Computed values

| formula | space group | case | method | remark | result | lab value |
|---|---|---|---|---|---|---|
| orthorhombic NbRu2IrO8 | Imm2, #44 | - | DFT (PBEsol) | - | DOS within ~0.4 eV of EF 0.480 states/eV per atom | - |
| orthorhombic InBr | Cmcm, #63 | +2% [100] uniaxial strain, lateral dimensions fixed | DFT (PBE) | - | calculated E_gap 1.09 eV | unstrained InBr (Cmcm): band gap 2.13 eV (single crystal, 2 K, wavelength-modulated absorption) |
| trigonal ReWS2Se2 | P3m1, #156 | - | PBE+D3(BJ) | - | DOS within ~0.2 eV of EF 0.492 states/eV per atom | - |
| NaCl-type YAs | - | -1.5% uniaxial strain parallel to [001] | DFT (PBEsol) | - | DOS within ~0.2 eV of EF 0.117 states/eV per atom; E_strained − E_unstrained 3.621 meV atom⁻¹; σ (uniaxial, tension positive) -3.218 GPa | - |
| LuInSi2O7 | C2 | - | MACE-MPA-0 (machine-learned potential) | - | Voigt–Reuss–Hill shear modulus 65.25 GPa; E_VRH 170.5 GPa; ν (Hill average) 0.306; longitudinal sound velocity vl (polycrystalline) 6.523 km s⁻¹; transverse sound velocity vt of the polycrystalline aggregate 3.446 km s⁻¹; θD from the mean sound velocity 493.1 K | - |
| monoclinic GaAlP2 | Cm, #8 | - | mBJ | doubtful | CBM effective mass 0.38 m_e | - |
| hexagonal GaN | P-6m2, #187 | - | revTPSS | - | DOS within ~0.2 eV of EF 0.244 states/eV per atom; ⟨vF⟩ 5.111 10⁵ m/s; energy relative to wurtzite 845.2 meV atom⁻¹ | - |
| hexagonal WMoN2 | P-6m2, #187 | (0001) biaxial strain, ε = +1% | PET-MAD-S 1.6 (machine-learned potential) | - | atomic volume 10.2 Å3/atom | - |
| NbP | I41md | - | DFT (PBE) | without LO-TO splitting | ω_max(Γ) 381 cm-1 | highest zone-centre phonon 389.2 cm⁻¹ (non-centrosymmetric body-centred tetragonal (NbAs type), single crystal, 300 K, polarized micro-Raman) |
| triclinic Cd4AsPCl2 | P1, #1 | - | DFT (PBEsol) | - | mass density 4.662 g cm⁻³; mean nearest-neighbour distance 2.513 Å; a-axis lattice constant 8.099 Å; unit-cell parameter b 8.261 Å; lattice constant c 8.396 Å | - |
| rock salt TiN | Fm-3m, #225 | - | DFT (PBE) | - | a-axis lattice constant 4.247 Å; mass density 5.366 g cm⁻³; mean nearest-neighbour distance 2.123 Å; shortest Ti–X distance (X in the first shell) 2.123 Å; maximum first-shell bond length around titanium 2.123 Å | a = 4.234 Å (rock salt (B1), powder, X-ray diffraction), density 5.43 g/cm³ (face-centred cubic) |
| rhombohedral ScInO3 | R32, #155 | (0001) biaxial strain, ε = +1% | DFT (PBEsol) | - | a-axis lattice constant 5.450 Å; lattice constant c 14.28 Å; mass density 5.637 g cm⁻³; mean nearest-neighbour distance 2.101 Å; shortest In–X distance (X in the first shell) 2.126 Å; maximum first-shell bond length around indium 2.272 Å | - |